DFT results

| Formula | Space group | System | measured | Functional | Remark | Highest-frequency Γ mode without LO–TO splitting [cm^-1] |
|---|---|---|---|---|---|---|
| cubic SrF2 | Fm-3m | +1% biaxial strain in the (110) plane | unstrained SrF2 (fluorite, Fm-3m): highest zone-centre phonon 383 cm⁻¹ (300 K) | PBE | without LO-TO splitting | 269 |
| HgAl | P-6m2, no. 187 | - | - | PET-MAD-S 1.6 (machine-learned potential) | doubtful: it relaxed to a cell whose proportions differ from the given one's by over 8%; without LO-TO splitting | 238 |
| ScHF | F-43m | - | - | SevenNet-0 (machine-learned potential) | without LO-TO splitting | 542 |
| ordered Ge0.5Sn2.5N4 | Pm, no. 6 | - | - | PBE+D3(BJ) | without LO-TO splitting | 776 |
| In2O3 | P-4m2, no. 115 | on the lattice of Gd2O3 | In2O3 (Ia-3): highest zone-centre phonon 636 cm⁻¹ (at 10 K, by Raman spectroscopy, on a single crystal) | PBEsol | without LO-TO splitting | 538 |
| ScMgRbN2 | P-4m2, no. 115 | - | - | PBE | without LO-TO splitting | 486 |
| AlCu7Ag8 | P3m1, no. 156 | - | - | PET-OMat-S (machine-learned potential) | without LO-TO splitting | 327 |
| ordered Sc0.25In0.25Al0.5N | P3m1, no. 156 | at 3 GPa | - | r2SCAN | without LO-TO splitting | 791 |
| Cs2AgScCl6 | Fm-3m | - | - | optB88-vdW | without LO-TO splitting | 300 |
| ordered Ge0.75Si0.25 | P-4m2, no. 115 | -1.5% uniaxial strain along [100] | - | GFN1-xTB (tight binding) | without LO-TO splitting | 327 |
| tetragonal GeO2 | - | - | highest zone-centre phonon 873 cm⁻¹ (rutile-type, 300 K, micro-Raman spectroscopy) | PBEsol | without LO-TO splitting | 817 |
| ordered Cd0.5Zn0.5Te | P3m1, no. 156 | -0.5% biaxial strain in the (0001) plane | - | PET-MAD-S 1.6 (machine-learned potential) | without LO-TO splitting | 176 |